At the r²SCANh level, CaMg$_{15}$W$_{8}$O$_{40}$ (Cm, no. 8) shows a net magnetic moment μ of 0.00 μ_B/atom.
According to r2SCAN, the neutral Vac$_{O}$ defect in NbVO$_{5}$ (Pnma, no. 62) has a total magnetic moment change ΔM upon vacancy formation of 1.11 μB.
According to r²SCAN+rVV10, LiMgInSe3 (Cm) has a volume per atom of 25.9 Å³ per atom.
According to r2SCAN, α-magnesium orthogermanate has a volume per atom of 10.9 Å³ per atom. Experimentally, Mg2GeO4 (Fd-3m) has a volume of 10.01 Å³/atom (diffraction).
At the the study of doping limits (r²SCAN+rVV10, against HSE06's band edges) level, HfSnS$_{3}$ (Pnma, no. 62) shows an n-type Fermi-level pinning position below the conduction band edge of -0.03 eV, an E$_{F}$ − E$_{V}$ at the p-type doping limit of 0.04 eV and a lower of the n-type and p-type doping limits of -0.03 eV.
At the r2SCAN level, TaMnAl (Imma) shows a net magnetic moment μ of 0.00 μ_B/atom.
At the r²SCAN+rVV10 level, Cd5Se4S (Cmc21) shows an elastic shear modulus of 14 GPa and an E of 40 GPa.
At the HISS level, In₈(AsClF₅)(AsF₆)₇ (P1) shows a band gap calculated with HISS of 4.65 eV.